r2SCAN run on RbO3 (rubidium ozonide) in P21/c, (0 1 0) surface plane, 8.5 Å thin film finished: work function = 4.18 eV
PBEsol run on IrRh3 in Pmmm, (110) surface, 8.8 Å film finished: surface energy = 2.52 J/m²
PBEsol run on Pd6PtSc in P4/mmm, neutral antisite Pd on the Pt sublattice, 32-atom simulation cell, with respect to the elemental phases finished: formation energy = 0.00 eV
r2SCAN run on MgAl2Se2Te2 in C2 finished: volume = 29.2 Å³ per atom
LDA run on HfPtSe3Te in Cm, sheet, 2 layers finished: density of states within about 0.2 eV of the Fermi level = 0.180 states/eV per atom
HSE06 run on MgTiO3 (magnesium metatitanate) in P-1, (0 0 1) surface plane, 10.1 Å thin film finished: theoretical band gap = 5.27 eV; vs measured: bulk MgTiO3 (geikielite, R-3): band gap = 3.7 eV
PBEsol run on (0 1 0) ZnBe2Se3 surface in Cc, 5.6 Å thin film finished: electron affinity = 3.99 eV
PBEsol run on Ba2Pt3Ga in Pmm2, neutral Pt vacancy (next to 3 Pt), 24-atom cell finished: density of states within about 0.4 eV of the Fermi level = 0.470 states/eV per atom
LDA run on Pb2GeBr6 in P-31m, sheet, 4-layer stack finished: electron effective mass = 0.30 electron masses
rev-vdW-DF2 run on Ge3Si13 in Pmm2, neutral Si-on-Ge antisite (site 3 of 3), 32-atom cell finished: theoretical widest gap near the Fermi level = 0.631 eV, theoretical gap between filled and empty levels = 0.631 eV
r2SCAN run on Al3Pt4La2Si in P-4m2 finished: density of states within about 0.4 eV of the Fermi level = 0.550 states/eV per atom
PBEsol run on (0 1 0) Ni5Pt6Si surface in Cmmm, 17.3 Å thin film finished: work function = 5.34 eV
LDA run on Cu2CaGe in P63/mmc finished: theoretical band gap = 0.00 eV
HSEsol run on (1 1 0) Bi4Y5S surface in I4/m, 13.6 Å thin film (remark: doubtful) finished: density of states within about 0.2 eV of the Fermi level = 0.228 states/eV per atom
PET-MAD-S 1.6 (machine-learned potential) run on Mg2CdZnS3Te in Pm finished: transverse speed of sound in a polycrystal = 2.243 km/s, elastic Debye temperature = 257.2 K
r2SCAN+rVV10 run on (1 1 0) rock-salt lithium iodide surface, 10.5 Å thin film finished: theoretical band gap = 4.14 eV; vs measured: bulk LiI (Fm-3m): optical gap = 5.94 eV (lowest exciton peak)
LDA run on NiCo2W, (100) film, t_film ≈ 9 Å, surface ∥ parent {110}_tet, Fe replacing the outermost Co finished: density of states within about 0.2 eV of the Fermi level = 1.337 states/eV per atom, spin polarisation near the Fermi level = -20.55 %, largest spin moment on one atom = 2.035 μB
r2SCAN0 run on scheelite-type yttrium orthovanadate, La at the vanadium position, 1/4 substitution (remark: doubtful) finished: theoretical widest gap near the Fermi level = 3.127 eV; vs measured: undoped YVO4 (I41/amd): band gap = 3.8 eV
r2SCAN run on Ti2La3N6, (101) film, ~8 Å thick, indexed on the ordered crystal's axes, outermost Ti replaced by V finished: ionization energy = 4.23 eV
HISS+SOC run on BaTiO3 (barium titanium oxide) in C2/m, (0 0 1) surface plane, 18.1 Å thin film finished: ionization energy = 7.69 eV
HSE12s run on zeta′-SnAu5, Bi at the Sn position, 1/4 substitution finished: density of states within about 0.4 eV of the Fermi level = 0.238 states/eV per atom
r2SCAN run on BaGd2PdO5 in P4/mbm, (101) surface, 8.7 Å film finished: magnetic moment = 1.56 μB per atom
optPBE-vdW run on RuTaSi in P21/m, neutral vacancy on the Ta sublattice (next to 7 Ru and 5 Si), 36-atom simulation cell, with respect to the elemental phases (remark: doubtful: it includes the strain energy of another functional's geometry) finished: formation energy = 2.67 eV
PBEsol+DMFT run on Pd2OCl2 (palladium(II) oxychloride) in I41/amd finished: theoretical band gap = 1.18 eV